| Formula | Space group | Case | measured | Method | Remark | Result |
|---|---|---|---|---|---|---|
| TaWSe2Te2 | P3m1 | +0.5% biaxial strain in the (0001) plane | - | r²SCAN+rVV10 | - | V/N 24.2 A^3/atom |
| Ti₂Au | #139 | - | - | WC | - | DOS near E_F (about ±0.2 eV) 0.506 states/eV per atom; average band velocity magnitude at E_F 3.803 10⁵ m/s |
| Cu₂ZnSiSSe₃ | #8 | -0.8% (001) biaxial strain | - | DFT-LDA | - | strain energy per atom 0.760 meV atom⁻¹; mean in-plane stress (negative in compression) -0.777 GPa |
| CaTaNbO₆ | #8 | - | - | GW (G0W0 from HSE06) | - | calculated minimum vertical band gap 6.398 eV |
| AlB₄N₅ | #82 | - | - | PBEsol+D3 | - | directionally averaged hole effective mass (harmonic mean) 0.595 m_e |
| V₂PtC | #160 | - | - | PET-OMat-S (machine-learned potential) | - | bulk elastic modulus 223 GPa |
| BeCdZn₂Te₄ | #160 | - | - | DFT (r2SCAN) | - | electron effective mass m* 0.13 m_e |
| CdZnTe₂ | #156 | - | - | PET-OMAD-S+D3(BJ) (machine-learned potential) | - | formation energy -0.27 eV atom⁻¹ |
| InSbS₃ | #36 | lattice parameters set to InSbSe₃ values | - | r²SCAN+D3(BJ)-ATM | - | calculated band gap 0.84 eV |
| Rh₅Au₄ | #139 | - | - | DFT (PBEsol) | - | formation energy 0.19 eV atom⁻¹ |
| cubic CdO2 | Pa-3 | -3.6% biaxial strain in the (110) plane | - | r²SCANh+SOC | - | calculated band gap 2.79 eV |
| Ba₂Sb₂O₅ | #14 | - | - | DD-PBE0+SOC | - | calculated band gap 3.24 eV |
| CsGaSe₂ | #15 | external pressure of 1.5 GPa | - | DFT (PBEsol) | - | V/N 30.3 A^3/atom |
| NaSr₂LaSe₄ | #10 | -1.5% (001) biaxial strain | - | vdW-DF | - | strain energy per atom 3.134 meV atom⁻¹; mean in-plane stress (negative in compression) -1.096 GPa |
| Ti₂MnIr₂CuGa₂ | #115 | - | - | HISS | - | calculated band gap 0.00 eV |
| LaTiNiAs2 | I-4m2 | - | - | DFT (PBEsol) | - | basal-plane resistivity scaling figure of merit (ρ_0λ) 16.17 10⁻¹⁶ Ω m²; ρλ along the c-axis 19.59 10⁻¹⁶ Ω m²; ν_VRH 0.319; longitudinal wave speed c_L in a polycrystal 4.685 km s⁻¹; transverse elastic wave velocity in the polycrystal 2.414 km s⁻¹; Θ_D (elastic) 303.1 K |
| K₂PbBr₄ | #12 | - | - | DFT (PBEsol) | without LO-TO splitting | highest phonon wavenumber at q = 0 (without LO–TO splitting) 137 cm-1 |
| HfPtSi | #186 | - | - | SCAN+rVV10 | - | DOS near E_F (about ±0.2 eV) 0.194 states/eV per atom |
| MoSeTe | #6 | - | - | optB88-vdW | - | formation energy -0.42 eV atom⁻¹ |
| chalcopyrite BeGeN₂ | - | - | - | DFT (PBEsol) | - | second-order elastic constant C13 144.2 GPa; second-order elastic constant C33 343.1 GPa; second-order elastic constant C44 193.9 GPa; ν_VRH 0.217; longitudinal wave speed c_L in a polycrystal 8.991 km s⁻¹; transverse elastic wave velocity in the polycrystal 5.402 km s⁻¹ |
| SrIrZn | Imma | - | - | optB86b-vdW | - | formation energy -0.30 eV atom⁻¹ |
| KCaBr₃ | #63 | (001) plane strained biaxially by -2.25%, remaining dimensions unchanged | - | PBEsol+D3(BJ) | - | calculated band gap 4.41 eV |
| Ni₂CuSi | #139 | - | - | DFT (PBEsol) | - | V/N 10.7 A^3/atom |
| Pt₃Pd₃Ge₂Si | #174 | - | - | DFT (r2SCAN) | - | cell length a 6.509 angstrom; unit-cell edge length c 3.701 angstrom; volumetric mass density 13.18 g cm⁻³; nearest-neighbor distance averaged over all atoms 2.481 angstrom |
| In₂GaAl₂P₅ | #119 | - | - | vdW-DF-cx | doubtful: it includes the strain energy of another functional's geometry | formation energy -0.37 eV atom⁻¹ |
| Y₂Zn₆Sn | #164 | - | - | DFT (PBEsol) | - | V/N 18.1 A^3/atom |
| MoRu₂ | #15 | - | - | DFT (PBEsol) | - | V/N 14.0 A^3/atom |
| Mg3ZrSc2Pd6 | Immm | - | - | DFT (r2SCAN) | - | volumetric mass density 7.255 g cm⁻³; nearest-neighbor distance averaged over all atoms 2.800 angstrom; cell length a 4.583 angstrom; cell length b 6.497 angstrom; unit-cell edge length c 13.72 angstrom; mean distance between the scandium site and the 8 closest atoms 2.811 angstrom |
| Sn₃S₂Se₄ | #156 | - | - | DFT-LDA | - | V/N 23.6 A^3/atom |
| Hf₂TiS₆ | #164 | - | - | HSE06+D3(BJ) | - | min. optical phonon freq. at Γ (imag. as negative) 25.93 cm-1 |
| MoSi2-type Ti₂Pd | - | (100) plane strained biaxially by -4.5%, remaining dimensions unchanged | - | DFT (r2SCAN) | - | nearest-neighbor distance averaged over all atoms 2.654 angstrom; shortest Pd–X distance (X in the first shell) 2.654 angstrom; longest Pd–neighbour distance in the first coordination sphere 2.654 angstrom |
| D019 Fe₃Sn | #194 | +2.4% (0001) biaxial strain | unstrained Fe3Sn (P63/mmc): ordered moment = 2.2 μB (for Fe, saturation magnetisation) | DFT (PBEsol) | - | DOS near E_F (about ±0.2 eV) 0.631 states/eV per atom; electron spin polarization in an energy window around E_F 4.50 %; largest atomic spin magnetic moment 2.310 Bohr magnetons; strain energy per atom 9.459 meV atom⁻¹; mean in-plane stress (negative in compression) 4.434 GPa |